First-principles data

compound & symmetry & system & functional & theoretical E_g [eV] & measured \\
\hline
rhombohedral Ba2LaBiO6 & R-3, #148 & - & DFT-LDA & 2.24 & Ba2LaBiO6 (C2/m): band gap 1.6 eV (optical absorption) \\
hexagonal Ni2SnSb & P-6m2, #187 & (0001)-plane biaxial strain: +2.4%, cell clamped out of plane & HSE06 hybrid DFT & 0.00 & - \\
triclinic Mg2Si2P2SbAs & P1, #1 & - & DD-r²SCANH & 1.75 & - \\
monoclinic ScNbO4 & C2/m, #12 & (001)-plane biaxial strain: +2.4%, cell clamped out of plane & r2SCAN meta-GGA & 3.63 & unstrained ScNbO4 (monoclinic wolframite-type, P2/c): band gap 4.8 eV (powder, UV-vis diffuse reflectance) \\
LiCuS & P63/mmc & - & HSE03 & 1.83 & LiCuS (phase not stated): optical gap 2.0 eV (indirect transition assumed, sputtered film, optical transmission and reflection) \\
K2NaAs & F-43m & - & DFT (PBEsol) & 0.60 & - \\
tetragonal SnSi2 & I41/amd, #141 & (110)-plane biaxial strain: +1.6%, cell clamped out of plane & PBEsol0 & 1.17 & - \\
monoclinic BaSrBi2O2Se3 & Cm, #8 & - & HSE06 hybrid DFT & 1.87 & - \\
trigonal AlBN2 & P3m1, #156 & under an applied pressure of 6 GPa & AM05 & 4.01 & - \\
tetragonal Hf3AgGa2 & P4/mmm, #123 & - & optPBE-vdW & 0.00 & - \\
Zn2SiO4 & I-42m & - & HSEsol & 4.46 & Zn2SiO4 (willemite, R-3): band gap 5.4 eV \\
orthorhombic In3AlAs4 & Pmm2, #25 & - & r2SCAN meta-GGA & 0.60 & - \\